Computed values

Measurements on unstrained BaZnGe (P63/mmc) find a volume of 27.68 Å³/atom (diffraction). r2SCAN gives the barium zinc germanide BaZnGe (P63/mmc) (+0.8% biaxial strain in the (0001) plane) a volume of 27.9 A^3/atom.

HISS gives ordered Sn0.5Ge2.5N4 (F-43m) (+1.6% biaxial strain in the (001) plane, other dimensions held) a calculated bandgap energy of 3.44 eV.

LDA gives La2Ni3Ga (P-6m2) an enthalpy of formation of -0.40 eV per atom.

r2SCAN+D3(BJ)-ATM predicts that the strontium bismuth selenide Sr3Bi2Se6 (R-3m) (-0.5% uniaxial strain along [1-100]) has a strain energy of 0.144 meV per atom and a tension-positive uniaxial stress of -0.309 GPa.

LDA predicts that La2C2N4IBr (Pm) (remark: doubtful: it includes the strain energy of another functional's geometry) has an enthalpy of formation of -1.30 eV per atom.

r2SCAN gives PbCuAsO4 (P-1) (+1.5% biaxial strain in the (001) plane) a longest As bond length in the first coordination shell of 1.711 Å and a perpendicular strain ε⊥ along the (001) normal of -1.316 %.

PBEsol predicts that Zn2Si (R-3m) has a density of states within about 0.2 eV of the Fermi energy of 0.304 states/eV per atom, a ħω_p (directional average) of 8.021 eV, a Drude plasma frequency for light polarized in the basal plane of 8.959 eV, a c-axis unscreened plasma energy of 5.701 eV, a ρ0λ averaged over transport directions of 9.282 10⁻¹⁶ Ω m² and an in-plane ρ0 × λ (⊥ c) of 7.639 10⁻¹⁶ Ω m².

Experimentally, Pt (Fm-3m) has a volume of 15.08 Å³/atom (diffraction). MS2 gives Pt (Cmcm) a volume of 15.0 A^3/atom.